1. V2Ni3O8 (space group Cmce, no. 64): HSE06 highest Γ-point phonon frequency without LO–TO splitting (HSE06) 921 cm^-1, maximum IR mode intensity calculated with HSE06 2738 km/mol per formula unit, HSE06 total integrated infrared absorption intensity per unit volume 81.66 km/mol per Å³, HSE06 intensity of the strongest IR band as a share of the total IR intensity 24 % [lab value: highest zone-centre phonon = 885 cm⁻¹ (orthorhombic Kagome-staircase, powder, 300 K, FTIR transmission)]
2. AlV3O6F2 (space group Pmma), temperature: 300: HSE06 four-phonon scattering rate normalized to the total rate for heat-carrying phonons at room temperature (BTE at the HSE06 level) 4.2 %, phonon mean free path at which the normalized cumulative κ_L reaches 0.5 (BTE with HSE06, T = 300 K) 28.5 nm
3. Os3Sc2Si (space group P6_3/mmc, no. 194), (10-11) facet: r2SCAN electron work function 3.52 eV
4. AlBeB (space group F-43m, no. 216): HSE06 net magnetization 0.00 μ_B/atom
5. AlSi2P (space group R3m, no. 160): HSE06 with spin-orbit coupling where it matters, averaged at 300 K, over all directions average effective mass of holes with the HSE06 hybrid functional 0.46 mₑ
6. SnSiSe4 (space group I-4, no. 82): r2SCAN bulk modulus B_0 18 GPa
7. LiNbO3-type TaLiO3: HSE06 calculated direct gap E_g^dir 5.45 eV [lab value: smallest direct gap = 4.9 eV (298 K)]
8. NaGaBiSb3 (space group Pnma): r2SCAN+rVV10 formation energy from the elements -0.19 eV atom⁻¹
9. YScB2O6 (space group R-3, no. 148): r2SCAN volume 10.9 A^3/atom
10. BaCsP (space group F-43m, no. 216), element: Ba: r2SCAN, harmonic lowest Γ-point optical phonon frequency (r2SCAN, negative if imaginary) 68 cm^-1, highest Γ-point phonon frequency without LO-TO splitting (r2SCAN) 162 cm^-1, DFT (r2SCAN) frequency of the lowest-lying period-doubling lattice mode (imaginary taken as negative) 29 cm^-1, phonon ω_min (r2SCAN, negative if imaginary, else 0) 0 cm^-1, r²SCAN maximum phonon frequency ω_max 210 cm^-1, mean vibrational frequency from the r²SCAN functional 94 cm^-1
11. BeP2 (space group C2/c, no. 15), carriers: electrons: full matrix elements in PBEsol, on HSE06's bands full-matrix-element electron mobility 460 cm² V⁻¹ s⁻¹
12. Sn4InSb7 (space group P-3m1, no. 164): r2SCAN+rVV10 net magnetization 0.00 μ_B/atom
13. WB2 (space group P6_3/mmc, no. 194): a learned potential, harmonic, on a structure that the potential relaxed and DFT didn't lowest zone-center optical phonon frequency (MLIP, imaginary shown as negative) 154 cm^-1, ML-potential frequency of the top Gamma-point phonon excluding the LO shift 784 cm^-1, lowest phonon frequency at cell-doubling wavevectors from a machine-learning potential (negative if imaginary) 101 cm^-1, wavenumber of the largest imaginary mode from a machine-learned force field (written as negative, 0 if absent) 0 cm^-1, MLIP maximum phonon frequency 784 cm^-1, first moment of the normalised phonon DOS from a machine-learned potential 491 cm^-1
14. AuSbTe (space group P212121), (001) surface: r2SCAN+rVV10 valence band maximum below the vacuum level 4.96 eV
15. HgInAlTe4 (space group I-4): HSE06+D3 calculated band-gap energy 1.52 eV
16. AuAg2Ge5P6 (space group I-42m, no. 121), temperature: 900, bands: hse06, carriers: electrons, doping: 19: AMSET without the carriers' screening of phonons (r2SCAN's bands fitted to HSE06's, with spin-orbit coupling) electron mobility at 900 K (AMSET) 193 cm² V⁻¹ s⁻¹, μ_e (AMSET, 900 K, second-best axis) 191 cm² V⁻¹ s⁻¹, POP share of the total electron scattering rate at 900 K (pure crystal) 90 %, 1/τ_POP (electrons, pure crystal, 900 K) 27.4 per ps, electron mobility at n = 10¹⁹ cm⁻³ and 900 K (AMSET) 148 cm² V⁻¹ s⁻¹, electrical conductivity σ calculated with AMSET for 10¹⁹ cm⁻³ electron doping at 900 K 239 S/cm